Calculations on FeBa$_2$S$_4$ (Pnma, no. 62) with r2SCAN+rVV10 yield a volume per atom of 25.4 A^3/atom.
With r2SCAN meta-GGA, we obtain for Al$_4$IrBaSi$_2$ (P4/mmm, no. 123) an E$_f$ of -0.60 eV/atom.
Calculations on Ru$_2$ThSi$_2$ (I4/mmm, no. 139) with r2SCAN, from the Fermi surface yield a mean plasma frequency of 4.50 eV.
Calculations on Ti2TaSi2 (P4/mbm) with r2SCAN meta-GGA yield a mean formation energy of a set of vacancies of 3.02 eV.
With r2SCAN+rVV10, we obtain for YK$_4$Sb$_3$Te$_8$ (P4$_3$32, no. 212) a mass density of 4.88 g/cc and a ΔE vs. competing phases of 26 meV per atom.
With HSE06 hybrid DFT, we obtain for NaCl-type gallium nitride a calculated direct band gap of 4.14 eV and a calculated electronic band gap E$_g$ with SOC included of 1.90 eV. In the lab, GaN (hexagonal, P63mc) shows a band gap of 3.4 eV. In the lab, GaN (wurtzite, P63mc) shows a band gap of 3.39 eV (298 K).
With r2SCAN meta-GGA, we obtain for AuCa (Pnma, no. 62) a magnetic moment of 0.00 Bohr magnetons per atom.
With r2SCAN meta-GGA, we obtain for Ga$_{15}$Ir$_{16}$Os$_{16}$Ti$_{16}$Ge (Fmm2, no. 42) a modulus of rigidity (G) of 126 GPa and an elastic modulus of 327 GPa.
Calculations on Rb2BaO2 (R-3m) with r2SCAN+rVV10 yield a modulus of rigidity (G) of 9 GPa and an elastic modulus of 23 GPa.
Calculations on TiHf$_3$PoTe (P4mm, no. 99) with r2SCAN+D4 yield a mass density of 10.26 g/cc and a DOS(E$_F$) of 0.573 per eV per atom.
Calculations on monoclinic FeAsO4 (P21/c) with r2SCAN meta-GGA yield an E$_f$ of -1.46 eV/atom. Experiment gives it a formation enthalpy of -899 kJ/mol (298.15 K, calorimetry).
With r2SCAN+rVV10, we obtain for RbLi2Bi2SbTe3Se3 (Cm) an E$_f$ of -0.69 eV/atom.